Simulation summary

Q: What does Stillinger-Weber (force field) give for Zn2Hg4Se5Te [P3m1, #156] (+3% equibiaxial strain in (10-10)) (remark: without LO-TO splitting)?
A: The top zone-centre optical mode is 302 cm-1.

Task: estimate the DFT (PBEsol) result for La2AlSi [Amm2].
Answer: compression modulus 57 GPa

Q: What does PET-OMat-S (machine-learned potential) give for Ca2ZnNiRu [Cm, #8]?
A: The volume is 20.1 Å³ per atom.

Task: estimate the HSE06 hybrid DFT result for KAsF4 [C2] (+0.75% biaxial strain in the (001) plane).
Answer: calculated direct band gap 6.442 eV

Q: What does HSE06 hybrid DFT give for rubidium tetrafluoroaluminate [P4/mmm, #123]?
A: The length of lattice vector a is 3.672 Å, the c is 6.349 Å, the ρ_calc is 3.655 g/cc and the mean nearest-neighbor separation is 1.986 Å.
Experiment gives RbAlF4 (P4/mmm) a = 3.659, c = 6.306 Å (diffraction).

Task: estimate the DFT-LDA result for CaCd2GeSi [I4mm] (on the lattice of CaAg2GeSi).
Answer: electronic density of states near the Fermi level (within about 0.2 eV) 0.385 states/eV per atom

Task: estimate the MACE-MPA-0 (machine-learned potential) result for zinc orthovanadate [P-1, #2] (pressure: 15 GPa).
Answer: minimum optical phonon frequency ω_min at the Γ point (imaginary modes negative) -43.83 cm-1

Task: estimate the r2SCAN+D3(BJ) result for Li7TaO6 [R3].
Answer: direction-averaged optical dielectric constant 3.236, isotropically averaged refractive index n(λ → ∞) 1.799 and refractive index difference ne − no 0.039

Task: estimate the PET-OMat-S (machine-learned potential) result for ordered Mg0.4Zn0.6S0.2Se0.8 [R3m, #160] (-0.8% equibiaxial strain in (10-10)).
Answer: volume 24.0 Å³ per atom

Task: estimate the MACE-MPA-0 (machine-learned potential) result for In4BiSb3 [P-43m, #215] (+1.6% uniaxial deformation along [001]).
Answer: strain energy 0.754 meV/atom and axial stress under uniaxial loading (tensile positive) 0.424 GPa

Q: What does PET-OMat-S (machine-learned potential) give for Ti2Rh [Fd-3m, #227]?
A: The minimum optical phonon frequency ω_min at the Γ point (imaginary modes negative) is -138.6 cm-1.

Q: What does HSE06 hybrid DFT give for KRbCdFCl3 [Imm2, #44]?
A: The volume is 27.3 Å³ per atom.

Q: What does PET-OMAD-S (machine-learned potential) give for Mg2ScIn [P4/mmm, #123]?
A: The volume is 21.5 Å³ per atom.

Task: estimate the rVV10 result for BClBrI [P21/m].
Answer: calculated direct band gap 3.177 eV

Q: What does DFT (PBEsol) give for Ag2CdSnTe4 [I-42m, #121]?
A: The compression modulus is 45 GPa.

Task: estimate the MGGAC result for AgAl3P2Te2 [P-4m2, #115].
Answer: hole eff. mass (directional harmonic avg.) 0.692 m₀

Task: estimate the BEEF-vdW result for ordered Mg0.25Hg0.25Zn0.5Se [P3m1, #156].
Answer: compression modulus 46 GPa

Task: estimate the MACE-MPA-0 (machine-learned potential) result for ordered Mg0.5Cd0.25Zn0.25Se [R3m, #160].
Answer: minimum optical phonon frequency ω_min at the Γ point (imaginary modes negative) 36.13 cm-1

Q: What does DFT (PBEsol) give for KBC [P6_3/mmc, #194] (remark: doubtful: the gap is so narrow that the bands may be crossed or inverted)?
A: The calculated bandgap is 0.04 eV.

Q: What does PET-OMAD-S (machine-learned potential) give for ordered Ga0.2Al0.8N [I4/m, #87] (+1.5% uniaxial deformation along [001])?
A: The average lattice thermal conductivity at 300 K is 21.61 W/(m K), the lattice thermal conductivity κ⊥ (normal to c) at 300 K is 21.05 W/(m K), the c-axis κ_lat at 300 K is 22.74 W/(m K) and the mean phonon thermal conductivity κph at 300 K, excluding phonon-isotope scattering is 21.75 W/(m K).

Q: What does HSE12s+SOC give for VW [P-3m1, #164] (superlattice with 3/3 periodicity)?
A: The electronic density of states near the Fermi level (within about 0.4 eV) is 0.777 states/eV per atom.

Q: What does WC give for LiNi2Si [Fm-3m, #225]?
A: The electronic density of states near the Fermi level (within about 0.2 eV) is 0.578 states/eV per atom and the mean Fermi speed is 5.117 10⁵ m/s.

Task: estimate the r2SCAN meta-GGA result for Hf2PtAu [Cmmm].
Answer: electronic density of states near the Fermi level (within about 0.2 eV) 0.805 states/eV per atom, mean Fermi speed 4.902 10⁵ m/s, isotropically averaged Drude plasma energy 5.803 eV and ρ0λ averaged over transport directions 8.302 10⁻¹⁶ Ω m²

Task: estimate the DFT-LDA result for RuGe2 [C2/m, #12] (+1% uniaxial deformation along [100]).
Answer: electronic density of states near the Fermi level (within about 0.2 eV) 0.228 states/eV per atom, strain energy 1.195 meV/atom and axial stress under uniaxial loading (tensile positive) 2.943 GPa